Simulation summary

formula	space group	case	method	remark	result	expt.
YSr2	R-3m	-	hybrid DFT (HSE06)	-	enthalpy of formation 0.2 eV/atom	-
Mo2RuAl3	P63/mmc	on the lattice of Nb2RuAl3	rev-vdW-DF2	-	density of states N(E) averaged over approximately EF ± 0.4 eV 0.578 states/eV per atom	-
Zn2Cu4La	I4/mmm	-	r2SCAN+rVV10	-	density of states N(E) averaged over approximately EF ± 0.2 eV 0.398 states/eV per atom	-
AlBiCl6	P312	-	vdW-DF	-	cell volume per atom 28 A^3/atom	AlBiCl6 (P21/c): volume 29.79 Å³/atom (diffraction)
Fr2LuAgI3Br3	Fmm2	-	r2SCAN+SOC	-	enthalpy of formation -1.7 eV/atom	-
Mg2HgZn2Te5	R3m	at 2 GPa	hybrid DFT (HSE06)	-	cell volume per atom 31 A^3/atom	-
NiLaSiN	P4/nmm	-	DFT (LDA)	-	density of states N(E) averaged over approximately EF ± 0.2 eV 0.476 states/eV per atom	-
Ag	Fm-3m	+1.6% uniaxial strain along [111], other dimensions held	DFT (r2SCAN)	-	density of states N(E) averaged over approximately EF ± 0.2 eV 0.260 states/eV per atom; average Fermi velocity 14.65 10⁵ m/s; direction-averaged Drude plasma frequency 9.269 eV; ħω_p,ab 9.289 eV; ħω_p,c 9.230 eV; ⟨ρλ⟩ (orientational average) 8.588 10⁻¹⁶ Ω m²	unstrained Ag (Fm-3m): plasma energy 8.81 eV, plasma energy 9.01 eV (Drude fit by eye to infrared optical constants), plasma energy 8.88 eV (Drude fit to reflectance)
AuNi4	C2/m	-	EAM (force field)	-	modulus of rigidity (Hill average) 46.69 GPa; Young's modulus (Voigt–Reuss–Hill average) 125.9 GPa; Voigt-Reuss-Hill Poisson ratio ν_VRH 0.349; speed of sound (longitudinal, polycrystalline) 4.168 km s⁻¹; transverse elastic wave velocity in the polycrystal 2.009 km s⁻¹; θD from the mean sound velocity 290.5 K	-
TaTi2GeSi5	C2	-	OFR2	-	density of states N(E) averaged over approximately EF ± 0.2 eV 0.295 states/eV per atom	-
Al4CuPdCa2	Amm2	-	DFT (PBEsol)	-	density of states N(E) averaged over approximately EF ± 0.2 eV 0.401 states/eV per atom; modulus of rigidity (Hill average) 41.82 GPa; Young's modulus (Voigt–Reuss–Hill average) 102.7 GPa; Voigt-Reuss-Hill Poisson ratio ν_VRH 0.228; speed of sound (longitudinal, polycrystalline) 5.505 km s⁻¹; transverse elastic wave velocity in the polycrystal 3.268 km s⁻¹	-
NaCaInF6	P3	-	TASK	-	average electron effective mass 0.76 m₀	-
Li2H4O2BrI	Pmm2	-1% uniaxial strain along [001]	DFT (PBEsol)	-	cell volume per atom 14 A^3/atom	-
BiInSr	P3m1	-	hybrid DFT (HSE06)	-	computed Eg^dir 0.683 eV	-
CoNbGe	P4/nmm	-	DFT (PBEsol)	-	minimum optical phonon frequency ω_min at the Γ point (imaginary modes negative) 119.9 cm^-1	-
Fe2BaC2	I4/mmm	under biaxial strain of +3% in the (001) plane	LDA (VWN)	-	density of states N(E) averaged over approximately EF ± 0.2 eV 0.509 states/eV per atom	-
Ti2GeC	R3m	-	DFT (PBEsol)	-	density of states N(E) averaged over approximately EF ± 0.2 eV 0.456 states/eV per atom; average Fermi velocity 4.330 10⁵ m/s	-
AlWTaTi	P4mm	-	rSCAN	-	computed VBM–CBM gap 0.0 eV	-
Sn3Pb3S2Se4	C2	+0.5% biaxial strain in the (010) plane	hybrid DFT (HSE06)	-	computed Eg^dir 0.349 eV	-
B3N2As	I-4m2	under 7.5 GPa pressure	DFT (PBEsol)	-	cell volume per atom 8 A^3/atom	-
ScBaF5	P4/mmm	keeping the BaYF5 lattice	DFT (PBEsol)	doubtful: two programs disagree under PBEsol	minimum optical phonon frequency ω_min at the Γ point (imaginary modes negative) -139.2 cm^-1	-
GaAs	-	uniaxial strain ∥ [111]: +3.6%	GFN1-xTB (tight binding)	-	minimum optical phonon frequency ω_min at the Γ point (imaginary modes negative) 192.5 cm^-1	-
ZnAuLaP2	P3m1	-	AM05	-	enthalpy of formation -0.7 eV/atom	-
In2B5N6P	R3m	keeping the Ga2B5N6P lattice	PET-MAD-S 1.6 (machine-learned potential)	without LO-TO splitting	highest-frequency Γ mode without LO–TO splitting 1424 cm^-1	-
HgSnSe2	P4/mmm	-	DFT (PBEsol)	-	θD from the mean sound velocity 194.1 K	-
HgPbNa2Cl6	R3	uniaxial strain ∥ [1-100]: -1.5%	DFT (r2SCAN)	-	computed VBM–CBM gap 2.7 eV	-
epsilon-Fe2N-type W2C	-	-	hybrid DFT (HSE06)	-	cell volume per atom 12 A^3/atom	-
TiAg3KSe4	P-43m	-	DFT (r2SCAN)	-	static dielectric constant κ 6	-
RuO2	Pa-3	-	DFT (r2SCAN)	-	room-temperature resistivity 21 μΩ cm	RuO2 (P42/mnm): resistivity 50 μΩ cm
HfSeH2	R3m	under biaxial strain of -1.5% in the (0001) plane	vdW-DF3-opt1	without LO-TO splitting	highest-frequency Γ mode without LO–TO splitting 1483 cm^-1	-
AlCuRhPt	P4_2/mmc	-	hybrid DFT (HSE06)	-	minimum optical phonon frequency ω_min at the Γ point (imaginary modes negative) 78.26 cm^-1	-
Ba2TaSnO6	P4/mmm	at 8 GPa	DFT (LDA)	-	density of states N(E) averaged over approximately EF ± 0.2 eV 0.268 states/eV per atom	-